## Mn3MgTe4 (space group #115)
DFT-PBEsol results
largest spin moment on one atom: 4.037 μB

## In4Sb3As (space group #215), V_In (q = 0), 32-atom cell
DFT (LDA) results
largest spin moment on one atom: 0.119 μB

## VTiO4 (space group #65)
DFT-PBEsol results
largest spin moment on one atom: 0.916 μB

## cerium hexaboride (CeB6) (space group #221)
DFT-r2SCAN results
largest spin moment on one atom: 0.835 μB
lab value: ordered moment = 0.7 μB (CaB6 type, for Ce, 1.3 K)

## lacunar spinel GaMo4S8(001) (space group #216), 14.5 Å film
HSE03 results
largest spin moment on one atom: 0.190 μB

## spinel cadmium chromium selenide (space group #227)
DFT-PBEsol results
largest spin moment on one atom: 2.950 μB

## Zr2VWS8, sheet
DFT-PBE results
remark: not the ground state; doubtful
largest spin moment on one atom: 1.123 μB

## H4PF (space group #186), V_H (q = 0) (next to 1 F), 36-atom cell
DFT-PBEsol results
remark: doubtful
largest spin moment on one atom: 0.097 μB

## NiO8ICl (space group R3)
DFT (LDA) results
largest spin moment on one atom: 1.530 μB

## Co3ZnBr8, two-dimensional crystal
DFT-PBEsol results
largest spin moment on one atom: 2.375 μB

## NaCl-type gadolinium monosulfide(110), 3.9 Å film
DFT-PBEsol results
remark: not the ground state
largest spin moment on one atom: 6.904 μB

## manganese tungstate (MnWO4) (space group #13), (001) surface, 10.0 Å film
DFT-r2SCAN results
largest spin moment on one atom: 4.461 μB

## NiFeSb (space group R3m)
r2SCAN+rVV10 results
largest spin moment on one atom: 3.297 μB

## Ti2FeCuO6 (space group #146)
DFT-PBEsol results
largest spin moment on one atom: 3.602 μB

## yttrium niobate (YNbO4) (space group #13), H_i (q = 0), 24-atom cell
DFT-PBEsol results
remark: doubtful
largest spin moment on one atom: 0.441 μB

## CeAl2 (space group Fd-3m)
DFT-PBEsol results
largest spin moment on one atom: 0.593 μB
lab value: ordered moment = 0.89 μB (for Ce, maximum value in modulated-moment structure)

## HfVO4 (space group P21), (100) surface, 14.4 Å film
DFT-PBEsol results
largest spin moment on one atom: 1.027 μB

## lithium chromium oxide (LiCrO2) (space group #12)
DFT-r2SCAN results
largest spin moment on one atom: 2.394 μB
lab value: LiCrO2 (R-3m): ordered moment = 2.68 μB (for Cr, neutron diffraction)

## Sn3GeO8 (space group #65), V_Sn (q = 0) (site 1 of 2), 24-atom cell
DFT-PBEsol results
largest spin moment on one atom: 0.433 μB

## A-type yttrium oxide (space group #164), N_O (6-fold site), 16.7% N
DFT-r2SCAN results
remark: doubtful
largest spin moment on one atom: 0.547 μB

## VF2 (space group P42/mnm), (001) surface, 6.6 Å film
PBE+U results
largest spin moment on one atom: 2.670 μB

## TiAgTlCsF6 (space group #216)
DFT-r2SCAN results
largest spin moment on one atom: 0.846 μB

## VOCl (space group Pmmn), sheet, 2 layers
DFT-r2SCAN results
largest spin moment on one atom: 1.861 μB

## Cr2I3Br3, sheet
DFT (LDA) results
largest spin moment on one atom: 3.249 μB